Calculations on In2GaSb2As (Imm2) with r2SCAN yield a shear modulus (Hill average) of 27.66 GPa, a Young's modulus (Hill average) of 70.30 GPa, a Poisson's ratio (Hill average) of 0.271, a Vickers hardness (empirical estimate) of 4.177 GPa, a longitudinal speed of sound in a polycrystal of 3.963 km/s and a transverse speed of sound in a polycrystal of 2.223 km/s.
With PBEsol, we obtain for GaAl3As3Bi (R3m) a shear modulus (Hill average) of 31.25 GPa, a Young's modulus (Hill average) of 80.05 GPa, an elastic constant C11 of 107.1 GPa, an elastic constant C12 of 42.33 GPa, an elastic constant C13 of 32.12 GPa and an elastic constant C33 of 120.8 GPa.
Calculations on wurtzite GaP (P63mc) with LDA yield a shear modulus (Hill average) of 55.73 GPa, a Young's modulus (Hill average) of 138.5 GPa, an elastic constant C11 of 171.2 GPa, an elastic constant C12 of 56.60 GPa and an elastic constant C13 of 37.72 GPa. Measurements on GaP (F-43m) find a shear modulus of 56.5 GPa and a Young's modulus of 140 GPa.
With LDA, we obtain for ordered GaTe0.5Se0.5 (R3m) a shear modulus (Hill average) of 17.72 GPa, a Young's modulus (Hill average) of 44.47 GPa, an elastic constant C11 of 88.93 GPa, an elastic constant C12 of 22.26 GPa and an elastic constant C13 of 13.56 GPa.
With PET-OMAD-S (machine-learned potential), we obtain for Hf2ZrBC2 (P3m1) a shear modulus (Hill average) of 134.2 GPa, a Young's modulus (Hill average) of 329.6 GPa, an elastic constant C11 of 377.9 GPa, an elastic constant C12 of 117.1 GPa, an elastic constant C13 of 121.9 GPa and an elastic constant C33 of 339.5 GPa.
Calculations on Li9Pb4 (P6_3/mmc) with MACE-MPA-0 (machine-learned potential) yield a shear modulus (Hill average) of 11.27 GPa, a Young's modulus (Hill average) of 29.25 GPa, an elastic constant C11 of 41.37 GPa, an elastic constant C12 of 22.34 GPa, an elastic constant C13 of 7.44 GPa and an elastic constant C33 of 59.67 GPa.
Calculations on HfZr2N3 (P2_1/m) with PET-MAD-S 1.6 (machine-learned potential) yield a shear modulus (Hill average) of 130.7 GPa, a Young's modulus (Hill average) of 325.1 GPa, a highest zone-centre vibration of the computed cell of 497.5 cm⁻¹, an energy relative to the P2/m order of -3.837 meV/atom, a Poisson's ratio (Hill average) of 0.244 and a longitudinal speed of sound in a polycrystal of 6.440 km/s.
Calculations on GeHf2N4 (P2_1/m) with MACE-MPA-0 (machine-learned potential) yield a shear modulus (Hill average) of 43.12 GPa, a Young's modulus (Hill average) of 112.4 GPa, a Poisson's ratio (Hill average) of 0.303, a longitudinal speed of sound in a polycrystal of 4.422 km/s, a transverse speed of sound in a polycrystal of 2.349 km/s and an elastic Debye temperature of 318.7 K.
Calculations on Mg2GeO4 (P-3m1) with PBE yield a shear modulus (Hill average) of 59.10 GPa, a Young's modulus (Hill average) of 149.8 GPa, an elastic constant C11 of 160.8 GPa, an elastic constant C12 of 70.74 GPa and an elastic constant C13 of 55.04 GPa. Experimentally, Mg2GeO4 (spinel, Fd-3m) has a shear modulus of 110 GPa (single crystal, 298 K).
With PBEsol, we obtain for hexagonal diamond elemental silicon (P6_3/mmc) a shear modulus (Hill average) of 60.68 GPa, a Young's modulus (Hill average) of 149.8 GPa, an energy relative to the diamond structure of 9.71 meV/atom, a Poisson's ratio (Hill average) of 0.234 and a Vickers hardness (empirical estimate) of 9.163 GPa. When Si (Fd-3m) is measured, the shear modulus is 65.97 GPa (298 K) and the Vickers hardness is 11.7 GPa (175 g load). When Si (cubic, Fd-3m) is measured, the Poisson's ratio is 0.28. When Si (diamond cubic, Fd-3m) is measured, the Young's modulus is 179 GPa (298 K).
Calculations on ordered Hf0.5Zr0.5Nb2 (F-43m) with PET-OMat-S (machine-learned potential) yield a shear modulus (Hill average) of 20.28 GPa, a Young's modulus (Hill average) of 57.98 GPa, an elastic constant C11 of 156.3 GPa, an elastic constant C12 of 127.5 GPa, an elastic constant C44 of 25.53 GPa and a Poisson's ratio (Hill average) of 0.429.
With PET-MAD-S 1.6 (machine-learned potential), we obtain for K3SI (R3) a shear modulus (Hill average) of 6.03 GPa, a Young's modulus (Hill average) of 15.60 GPa, an elastic constant C11 of 20.13 GPa, an elastic constant C12 of 8.91 GPa, an elastic constant C13 of 9.64 GPa and an elastic constant C33 of 16.41 GPa.
With rigid-ion Morse (force field), we obtain for manganese metagermanate (MnGeO3) (R3c) (remark: doubtful) a shear modulus (Hill average) of 114.4 GPa, a Young's modulus (Hill average) of 290.7 GPa, a Poisson's ratio (Hill average) of 0.270, a longitudinal speed of sound in a polycrystal of 7.879 km/s, a transverse speed of sound in a polycrystal of 4.421 km/s and an elastic Debye temperature of 680.8 K. Measurements on MnGeO3 (ilmenite structure, R-3) find a longitudinal speed of sound of 6.96 km/s (polycrystal) and a transverse speed of sound of 3.61 km/s (polycrystal). Measurements on MnGeO3 (orthopyroxene (enstatite type), Pbca) find a Debye temperature of 230 K (calorimetric, from heat capacity between 15.6 and 29 K).
With PBEsol, we obtain for austenite (elemental iron) (remark: not the ground state; doubtful) a shear modulus (Hill average) of 189.5 GPa, a Young's modulus (Hill average) of 469.8 GPa, an elastic constant C11 of 455.0 GPa, an elastic constant C12 of 223.5 GPa, an elastic constant C44 of 263.7 GPa and a Poisson's ratio (Hill average) of 0.240. In the lab, it shows a Young's modulus of 120 GPa (austenite (fcc), 1185 K, dynamic technique), a C11 of 154 GPa (γ (fcc), single crystal, 1428 K, adiabatic, approximate), a C12 of 122 GPa (γ (fcc), single crystal, 1428 K, adiabatic, approximate) and a C44 of 77 GPa (γ (fcc), single crystal, 1428 K, adiabatic, approximate). In the lab, Fe (Im-3m) shows a Poisson's ratio of 0.28 (welded). In the lab, Fe (α, bcc, Im-3m) shows a shear modulus of 84 GPa.
With MACE-MPA-0 (machine-learned potential), we obtain for SrLa2HfO6 (P2_1/c) a shear modulus (Hill average) of 52.15 GPa, a Young's modulus (Hill average) of 134.3 GPa, a Poisson's ratio (Hill average) of 0.288, a longitudinal speed of sound in a polycrystal of 5.069 km/s, a transverse speed of sound in a polycrystal of 2.766 km/s and an elastic Debye temperature of 367.7 K.
With MACE-MPA-0 (machine-learned potential), we obtain for HfNb4C5 (R-3m) a shear modulus (Hill average) of 181.9 GPa, a Young's modulus (Hill average) of 458.6 GPa, an elastic constant C11 of 544.8 GPa, an elastic constant C12 of 185.9 GPa, an elastic constant C13 of 219.3 GPa and an elastic constant C33 of 540.4 GPa.
Calculations on BiSbSe2Te (R3m) with PET-OMAD-S+D3(BJ) (machine-learned potential) yield a shear modulus (Hill average) of 23.39 GPa, a Young's modulus (Hill average) of 60.31 GPa, an elastic constant C11 of 81.48 GPa, an elastic constant C12 of 27.04 GPa, an elastic constant C13 of 37.46 GPa and an elastic constant C33 of 63.44 GPa.
Calculations on CdSc2S4 (Ama2) with MACE-MPA-0 (machine-learned potential) yield a shear modulus (Hill average) of 24.81 GPa, a Young's modulus (Hill average) of 65.25 GPa, a highest zone-centre vibration of the computed cell of 363.7 cm⁻¹, an energy relative to the I-4 order of -38.19 meV/atom, a Poisson's ratio (Hill average) of 0.315 and a longitudinal speed of sound in a polycrystal of 5.189 km/s.
Calculations on Sn3GeO8 (R-3) with PBEsol yield a shear modulus (Hill average) of 111.2 GPa, a Young's modulus (Hill average) of 285.6 GPa, an elastic constant C11 of 386.2 GPa, an elastic constant C12 of 161.0 GPa and an elastic constant C13 of 119.5 GPa.
With MACE-MPA-0 (machine-learned potential), we obtain for Sr2NbSnO6 (P4/mmm) a shear modulus (Hill average) of 70.48 GPa, a Young's modulus (Hill average) of 179.2 GPa, an elastic constant C11 of 260.7 GPa, an elastic constant C12 of 61.09 GPa, an elastic constant C13 of 66.97 GPa and an elastic constant C33 of 262.2 GPa.
Calculations on In3La (P4/mmm) (on the lattice of Li3La) with PBE yield a shear modulus (Hill average) of 25.18 GPa, a Young's modulus (Hill average) of 65.56 GPa, an elastic constant C11 of 104.4 GPa, an elastic constant C12 of 75.43 GPa, an elastic constant C13 of 29.83 GPa and an elastic constant C33 of 60.58 GPa.
With rev-vdW-DF2, we obtain for calcium dichloride (CaCl2) (R-3m) a shear modulus (Hill average) of 10.56 GPa, a Young's modulus (Hill average) of 26.79 GPa, an elastic constant C11 of 48.84 GPa, an elastic constant C12 of 14.46 GPa and an elastic constant C13 of 13.05 GPa.
Calculations on Sr2ZrTiO6 (P4/mbm) with rigid-ion Morse (force field) yield a shear modulus (Hill average) of 97.42 GPa, a Young's modulus (Hill average) of 243.9 GPa, a highest zone-centre vibration of the computed cell of 948.9 cm⁻¹, an energy relative to the I4/m order of 9.460 meV/atom, a Poisson's ratio (Hill average) of 0.252 and a longitudinal speed of sound in a polycrystal of 7.515 km/s.
With MACE-MPA-0 (machine-learned potential), we obtain for In2CO (P4/mmm) a shear modulus (Hill average) of 55.44 GPa, a Young's modulus (Hill average) of 146.2 GPa, an elastic constant C11 of 184.1 GPa, an elastic constant C12 of 89.37 GPa, an elastic constant C13 of 104.3 GPa and an elastic constant C33 of 264.4 GPa.
With PET-OMat-S (machine-learned potential), we obtain for RuPtNi2 (R-3m) a shear modulus (Hill average) of 104.9 GPa, a Young's modulus (Hill average) of 272.9 GPa, an elastic constant C11 of 405.6 GPa, an elastic constant C12 of 164.9 GPa, an elastic constant C13 of 130.9 GPa and an elastic constant C33 of 387.5 GPa.
With PBE, we obtain for CuInSe2 (P63/mmc) a shear modulus (Hill average) of 10.06 GPa, a Young's modulus (Hill average) of 28.07 GPa, an elastic constant C11 of 51.11 GPa, an elastic constant C12 of 26.64 GPa, an elastic constant C13 of 35.45 GPa and an elastic constant C33 of 158.7 GPa. In the lab, CuInSe2 (I-42d) shows a shear modulus of 21.81 GPa (polycrystal, 295 K, from pulse-echo speeds of sound) and a Young's modulus of 58.94 GPa (polycrystal, 295 K, from pulse-echo speeds of sound).
With PBE+D3(BJ), we obtain for silicon(IV) selenide (SiSe2) (Ibam) (on the lattice of SiS2) a shear modulus (Hill average) of 10.65 GPa and a Young's modulus (Hill average) of 28.46 GPa.
With PET-OMat-S (machine-learned potential), we obtain for MgCd2ZnTe4 (Cm) a shear modulus (Hill average) of 14.21 GPa, a Young's modulus (Hill average) of 37.68 GPa, a Poisson's ratio (Hill average) of 0.326, a longitudinal speed of sound in a polycrystal of 3.309 km/s, a transverse speed of sound in a polycrystal of 1.683 km/s and an elastic Debye temperature of 173.1 K.
With PET-OMat-S (machine-learned potential), we obtain for Ta6CN2 (C2/m) a shear modulus (Hill average) of 103.0 GPa, a Young's modulus (Hill average) of 272.1 GPa, a Poisson's ratio (Hill average) of 0.320, a longitudinal speed of sound in a polycrystal of 5.062 km/s, a transverse speed of sound in a polycrystal of 2.603 km/s and an elastic Debye temperature of 363.1 K.
Calculations on Cd6ZnS7 (Cm) with Stillinger-Weber (force field) yield a shear modulus (Hill average) of 38.69 GPa, a Young's modulus (Hill average) of 96.19 GPa, a Poisson's ratio (Hill average) of 0.243, a longitudinal speed of sound in a polycrystal of 4.897 km/s, a transverse speed of sound in a polycrystal of 2.853 km/s and an elastic Debye temperature of 326.4 K.
With PET-OMat-S (machine-learned potential), we obtain for ordered In0.5Al0.5N (P-4m2) a shear modulus (Hill average) of 80.39 GPa, a Young's modulus (Hill average) of 205.1 GPa, an elastic constant C11 of 285.5 GPa, an elastic constant C12 of 50.00 GPa, an elastic constant C13 of 121.8 GPa and an elastic constant C33 of 212.4 GPa.
With PET-OMat-S (machine-learned potential), we obtain for Co3Pd (R-3m) a shear modulus (Hill average) of 88.10 GPa, a Young's modulus (Hill average) of 228.1 GPa, an elastic constant C11 of 334.6 GPa, an elastic constant C12 of 134.3 GPa, an elastic constant C13 of 96.03 GPa and an elastic constant C33 of 341.7 GPa.